Calculated properties

crystal & symmetry & system & experiment & method & result \\
\hline
titanium dioxide-II & #60 & (021) surface & TiO2 (rutile, P42/mnm): mean surface energy = 2.2 J/m² (anhydrous surface) & r²SCAN & E$_{surf}$ 1.12 J/m2 \\
orthorhombic CrThN$_2$ & #59 & - & - & r²SCAN & density ρ 9.85 g/cm³; energy relative to the most stable decomposition products 114 meV per atom; cohesive energy of the solid 6.06 eV per atom; electronic density of states at the Fermi level N(E$_F$) 0.13 per eV per atom \\
orthorhombic Mo$_2$CoB$_2$ & #71 & - & - & r²SCAN & heat of formation -0.46 eV per atom \\
tetragonal Ra$_2$CuScO$_4$ & #123 & - & - & r²SCAN & magnetization M 0.00 μ_B/atom \\
hexagonal AgScO$_2$ & #194 & - & - & r²SCAN & cell volume per atom 13.8 Å³ per atom \\
orthorhombic ScPt$_2$Si & #63 & (112) surface & - & r²SCAN+rVV10 & work function Φ 4.65 eV \\
Ti4O & P2/c & - & - & r²SCAN, intrinsic part, bands filled at 300 K & r2SCAN spin Hall conductivity with spin polarization parallel to the spin current 17 ħ/e S/cm; spin-Hall conductivity (SHC) at the r²SCAN level -32 ħ/e S/cm \\
Cu2ZnSnS4 & Pc & - & Cu2ZnSnS4 (I-4): thermal conductivity = 5.1 W/(m K) (single crystal, 295 K, 3-omega method), thermal conductivity = 4.72 W/(m K) (300 K) & r²SCAN & r2SCAN-BTE κ$_l$ ∥ a at room temperature 9.08 W/m-K; component of the lattice thermal conductivity tensor along b at room temperature (DFT-r2SCAN, BTE) 8.32 W/m-K; lattice contribution to the c-axis thermal conductivity at room temperature from Boltzmann transport theory at the r2SCAN level 8.61 W/m-K; Λ at κ$_{cum}$/κ$_L$ = 0.5 (r2SCAN phonon BTE, 300 K) 197.2 nm; directionally averaged lattice thermal conductivity κ$_l$ at room temperature for a monoisotopic composition (Peierls–Boltzmann equation, r2SCAN) 8.58 W/m-K; 4-phonon to total scattering rate ratio for heat-carrying modes (phonon BTE, r2SCAN, 300 K) 15.9 % \\
monoclinic AsSe$_2$ & #5 & - & - & r²SCAN & density ρ 4.46 g/cm³; energy relative to the most stable decomposition products 13 meV per atom; cohesive energy of the solid 2.75 eV per atom \\
trigonal MgZn$_4$O$_5$ & #156 & - & - & HSE06 & κ$_{ph}$ at room temperature along the most thermally conductive direction, from the BTE at the HSE06 level 40.85 W/m-K \\
Na2N2F & R-3m & - & - & r²SCAN & magnetization M 0.00 μ_B/atom \\
Er2SiO5 & P21/c & - & Er2SiO5 (C2/c): density = 6.8 g/cm³ & r²SCAN & density ρ 7.57 g/cm³; energy relative to the most stable decomposition products 14 meV per atom \\
cubic VMnCoGa & #215 & - & VMnCoGa (alloy, Fm-3m): saturation moment per atom = 0.0925 μB (5 K, magnetization) & r²SCAN & magnetization M 0.01 μ_B/atom \\
Mg2PtSi & P63/mmc & - & volume = 16.73 Å³/atom (diffraction) & r²SCAN & cell volume per atom 16.9 Å³ per atom \\
NiZnSb & F-43m & (100) surface, no spin & - & PBEsol & E$_{surf}$ 1.32 J/m2 \\
BaDyCuTe3 & Cmcm & - & - & Boltzmann equation in r²SCAN & coherence fraction κ$_C$/(κ$_P$ + κ$_C$) at room temperature from r2SCAN BTE calculations 10.01 %; κ$_L$ anisotropy (max/min) at room temperature from the r²SCAN phonon BTE 2.48; κ$_{lat}$ along the lowest-conductivity axis (T = 300 K, BTE, r²SCAN) 0.81 W/m-K; ⟨Γ/ω⟩ (phonon BTE, r2SCAN, 300 K) 2.94 %; average κ$_L$ (r2SCAN, 300 K) 1.3 W/m-K \\